First-principles data

- ZrWS4 in P-6m2, #187: r2SCAN+D3(BJ) (remark: without LO-TO splitting) highest Γ-point phonon frequency 416 cm⁻¹
- ZnHfO3 in R3c, #161, lattice fixed to that of ZnGeO3: GGA-PBEsol (remark: without LO-TO splitting) highest Γ-point phonon frequency 862 cm⁻¹
- RuIr5 in Cmmm, #65: r²SCAN (remark: without LO-TO splitting) highest Γ-point phonon frequency 222 cm⁻¹
- 10H-ZnS in P63mc, -1.5% biaxial strain in the (11-20) plane: GGA-PBEsol (remark: without LO-TO splitting) highest Γ-point phonon frequency 347 cm⁻¹; vs lab value: unstrained ZnS (F-43m): highest zone-centre phonon = 277 cm⁻¹ (Raman scattering at room temperature)
- CeSH in P63/mmc, #194, lattice fixed to that of CeSeH: MACE-MPA-0 (machine-learned potential) (remark: without LO-TO splitting) highest Γ-point phonon frequency 1024 cm⁻¹
- Sn2PbSi in R3m, #160: GGA-PBEsol (remark: without LO-TO splitting) highest Γ-point phonon frequency 307 cm⁻¹
- Ba2HfTaO6 in Fm-3m: PET-OMAD-S (machine-learned potential) (remark: without LO-TO splitting) highest Γ-point phonon frequency 774 cm⁻¹
- ScIn5N6 in P3m1, #156: r²SCAN (remark: without LO-TO splitting) highest Γ-point phonon frequency 639 cm⁻¹
- Ni2AuCd in P4/mmm, #123, uniaxial strain ∥ [100]: +1%, transverse dimensions constant: r²SCAN (remark: without LO-TO splitting) highest Γ-point phonon frequency 219 cm⁻¹
- white tin (elemental tin), -1% isotropic strain within the (110) plane: GGA-PBEsol (remark: without LO-TO splitting) highest Γ-point phonon frequency 134 cm⁻¹; vs lab value: Sn (β-Sn, I41/amd): highest zone-centre phonon = 126.6 cm⁻¹ (Γ5 mode, zero-pressure value of fit to pressure data, Raman spectroscopy)
- ZnSbI in Cmcm, #63: HSE06+D3(BJ) (remark: without LO-TO splitting) highest Γ-point phonon frequency 234 cm⁻¹
- bismuth chromite in R-3c, #167: r²SCAN (remark: not the ground state; without LO-TO splitting) highest Γ-point phonon frequency 691 cm⁻¹